With r2SCAN, we obtain for monoclinic LiPSe2 (#9) (remark: doubtful: it includes the strain energy of another functional's geometry) a formation energy of -0.60 eV per atom. With LDA, we obtain for Ga3AlN4 (P-43m) (+1% biaxial strain in the (110) plane) a volume per atom of 11.0 Å^3/atom. Calculations on InGaS3 (C2/m) (+1% biaxial strain in the (001) plane, other dimensions held) with rev-vdW-DF2 yield a calculated VBM–CBM gap of 0.43 eV. In experiments on unstrained InGaS3 (P61), the band gap is 2.73 eV (imaging spectroscopic ellipsometry). With r2SCAN, we obtain for WAsI (P-6m2) a DOS within ~0.2 eV of EF of 0.910 states/eV per atom. Calculations on rhombohedral InGaPSb (#160) ((0001) biaxial strain, ε = +0.75%) with r2SCAN yield a calculated minimum vertical band gap of 0.354 eV. With PET-MAD-S 1.6 (machine-learned potential), we obtain for tetragonal LiSb (#123) a B0 of 41 GPa. Calculations on tetragonal Pb2NbZrO6 (#123) with PBEsol yield an electronic DOS g(EF) of 0.394 states/eV per atom. Calculations on trigonal Ta2WMo2C5 (#156) ((0001) biaxial strain, ε = +2%) with PBEsol yield a DOS within ~0.2 eV of EF of 0.419 states/eV per atom, an elastic strain energy of 18.02 meV per atom and an avg. in-plane stress (+ = tension) of 13.98 GPa. Calculations on orthorhombic Fe2Pt3Ni3 (#25) ((001) biaxial strain, ε = +0.8%) with PBE yield a magnetization M of 1.17 μB per atom. With PBEsol, we obtain for rhombohedral SrHfO3 (#160) (remark: doubtful) an orientationally averaged effective hole mass (harmonic average) of 1.229 m_0. With PBE, we obtain for orthorhombic FeNiB2 (#26) ([100] axis strained uniaxially by -2.25%) an elastic strain energy of 4.361 meV per atom and a uniaxial tensile stress (negative in compression) of -6.670 GPa. Calculations on monoclinic Ta3Hf2MnSb2 (#6) with PBE yield a DOS within ~0.2 eV of EF of 0.715 states/eV per atom, a spin polarisation near the Fermi level of -15.12 % and a largest atomic spin magnetic moment of 2.000 μ_B. With r2SCAN, we obtain for rock-salt KBr an orientationally averaged effective hole mass (harmonic average) of 1.404 m_0 and a temperature of fusion (T_fus) of 907.0 K. Measurements on KBr (Fm-3m) find a melting point of 730 °C (cubic, single crystal). With r2SCAN, we obtain for TlSe-type TlS (at 8 GPa) a relative volume variation of -16.13 %. Calculations on trigonal InGaB2N4 (#156) with r2SCAN yield a volume per atom of 9.5 Å^3/atom. With BLYP, we obtain for monoclinic WPtPd2Si4 (#6) a formation energy of -0.26 eV per atom. With LDA, we obtain for monoclinic W2TaSi6 (#12) (remark: doubtful: it includes the strain energy of another functional's geometry) a formation energy of -0.44 eV per atom. With PBEsol, we obtain for cubic ReNiAs (#216) (in the ReNiSb lattice) (remark: doubtful: differences from other cells or methods may come from unequal k-meshes, smearings or other settings) a lowest ω_opt(Γ) (< 0 if imaginary) of 60.46 cm⁻¹. With PBE, we obtain for orthorhombic FeCo3 (#25) ((010) biaxial strain, ε = -1%) a longest Fe bond length in the first coordination shell of 2.527 angstrom and an out-of-plane strain normal to (010) of 0.656 %. With PBE+D3, we obtain for orthorhombic Pb4C3Ge (#38) a DOS within ~0.2 eV of EF of 0.192 states/eV per atom. Calculations on monoclinic TaNbSi4 (#3) (sheared by +1.12% between the [001] and [100] axes) with r2SCAN yield a DOS within ~0.4 eV of EF of 0.281 states/eV per atom, an elastic strain energy of 0.860 meV per atom and a shear stress of 1.692 GPa. With PBEsol, we obtain for monoclinic HfZrTi2O8 (#6) ([001] axis strained uniaxially by -1%) an elastic strain energy of 0.268 meV per atom and a uniaxial tensile stress (negative in compression) of -0.397 GPa. With SCAN, we obtain for rhombohedral WTiC (#160) (remark: doubtful: it includes the strain energy of another functional's geometry) a formation energy of -0.39 eV per atom. Calculations on a 2D sheet of Sb2SeTe2 (biaxial in-plane strain ε = +1.5%) with HSE06@PBE yield a calculated VBM–CBM gap of 1.12 eV.